Computed values

Formula	Symmetry	System	lab value	Functional	Remark	Result
PtNiSi2	Pmn21	Pm order with 100% unlike pairs	-	DFT-PBEsol	doubtful: it includes the strain energy of another functional's geometry	energy per atom referenced to the Pmc21 atomic arrangement 15.50 meV atom⁻¹
GeTiO3	P4mm	-	-	rev-vdW-DF2	-	average volume per atom 12.6 A^3/atom
antifluorite Na2O	-	under biaxial strain of +1.6% in the (110) plane	-	PET-OMat-S (machine-learned potential)	-	strain-induced change in total energy 2.067 meV atom⁻¹; average in-plane stress (tensile positive) 1.355 GPa
ScInGa2Al2N6	Cm	+1% biaxial strain in the (100) plane, other dimensions held	-	DFT-r2SCAN	-	strain-induced change in total energy 2.868 meV atom⁻¹; average in-plane stress (tensile positive) 3.963 GPa
Cd4S2SeTe	Cm	-	-	SevenNet-0 (machine-learned potential)	without LO-TO splitting	highest phonon wavenumber at q = 0 (without LO–TO splitting) 228 cm-1
SiP2O7	P63/m	-	-	DFT-PBEsol	-	computed lowest direct bandgap 5.999 eV
monoclinic Ta3Si4C5Ge2	No. 8	-	-	DFT-r2SCAN	-	electronic density of states near the Fermi level (within about 0.4 eV) 0.268 states/eV per atom
monoclinic Ti2IrPtSi4	No. 6	-	-	DFT-PBE	-	electronic density of states near the Fermi level (within about 0.2 eV) 0.431 states/eV per atom
HfZrS4	P4/nbm	-	-	DFT-PBE	-	average volume per atom 20.6 A^3/atom
CdI2-type MgI2	P-3m1	-	-	PBE+D3(BJ)	-	softest optical mode frequency at q = 0 (negative if unstable) 66.56 cm-1; average ε∞ 4.385
orthorhombic La3Si2N3O4	No. 71	-	-	DFT-PBE	-	lattice constant a 3.642 Å; b-axis length 3.727 Å; c-axis length 21.38 Å; calculated density 6.627 g cm⁻³; mean nearest-neighbour (NN) spacing 2.105 Å; min. Si–1NN distance 1.774 Å
tetragonal KFe2As2	No. 139	ε_[110] = -4.5%, uniaxial	-	DFT-PBE	-	net magnetic moment μ 0.36 Bohr magnetons per atom
Hf2CN	P4/mmm	-	-	DFT-PBEsol	-	average volume per atom 11.8 A^3/atom
hexagonal ZnSe	-	under biaxial strain of +3% in the (0001) plane	unstrained ZnSe (zinc blende, F-43m): highest zone-centre phonon 205 cm⁻¹ (powder, 300 K, Raman scattering)	DFT-PBEsol	without LO-TO splitting	highest phonon wavenumber at q = 0 (without LO–TO splitting) 210 cm-1
hexagonal NbCrSe2	No. 187	under biaxial strain of +1% in the (10-10) plane	-	DFT-PBEsol	not the ground state	c-axis length 8.336 Å; calculated density 6.088 g cm⁻³; mean nearest-neighbour (NN) spacing 2.506 Å; min. Nb–1NN distance 2.574 Å; longest Nb–neighbour distance in the first coordination sphere 2.583 Å; εzz (z normal to the (10-10) plane) -0.484 %
monoclinic Ge3Si2C3	No. 6	-	-	PBE+SOC	doubtful: it includes the strain energy of another functional's geometry	ΔHf 0.46 eV per atom
In2GaAl3P6	Cm	-	-	DFT-PBE	-	harmonic mean of the directional hole effective masses 0.264 m₀
tetragonal Mn2PtZn	No. 99	-	-	LAK	not the ground state	computed Eg 0.00 eV
tetragonal BaLi2SnSe4	No. 121	-	-	PET-OMat-S (machine-learned potential)	-	softest optical mode frequency at q = 0 (negative if unstable) 60.48 cm-1
trigonal Ga2AlPAs2	No. 156	-	-	DFT-PBEsol	doubtful	average ε∞ 12.38
rhombohedral BaSc2TiO6	No. 155	-	-	MACE-MPA-0+D3(BJ) (machine-learned potential)	-	ΔHf -3.23 eV per atom
ordered Ge0.5Sn0.5I2	-	free-standing 2D crystal, biaxially strained in plane by -1.5%	-	PBEsol+D3	-	E_vac − E_CBM 3.67 eV
cubic CuCd	No. 221	-	-	optB88-vdW	without LO-TO splitting	highest phonon wavenumber at q = 0 (without LO–TO splitting) 149 cm-1
InBr	-	sheet	-	DFT-PBEsol	-	softest optical mode frequency at q = 0 (negative if unstable) 30.55 cm-1
β-GaSe	No. 194	under biaxial strain of +1% in the (0001) plane	-	PBE+D3(BJ)	-	εzz (z normal to the (0001) plane) -0.592 %
trigonal CSi5	No. 156	-	-	DFT-PBEsol	-	electronic density of states near the Fermi level (within about 0.2 eV) 0.133 states/eV per atom
beta-Si3N4	-	-	Si3N4 (cubic spinel, Fd-3m): band gap 4.8 eV (powder, soft X-ray absorption and emission spectroscopy)	DFT-HSE06	-	computed lowest direct bandgap 5.949 eV
trigonal SnBiBr	No. 156	-	-	DFT (LDA)	doubtful: it includes the strain energy of another functional's geometry	ΔHf -0.29 eV per atom
galena (PbS)	-	+2.4% uniaxial deformation along [001], cell otherwise fixed	unstrained PbS (Fm-3m): band gap 0.41 eV (bulk)	PW91	-	computed Eg 0.49 eV
trigonal ordered GeS0.5Se1.5	No. 156	-	-	DFT-r2SCAN	doubtful: it includes the strain energy of another functional's geometry	ΔHf -0.17 eV per atom
orthorhombic PtSi	-	P = 1.5 GPa	-	DFT-PBEsol	-	electronic density of states near the Fermi level (within about 0.2 eV) 0.230 states/eV per atom
rhombohedral Y2Ni3SbCl	No. 160	-	-	MACE-MPA-0 (machine-learned potential)	-	average volume per atom 18.8 A^3/atom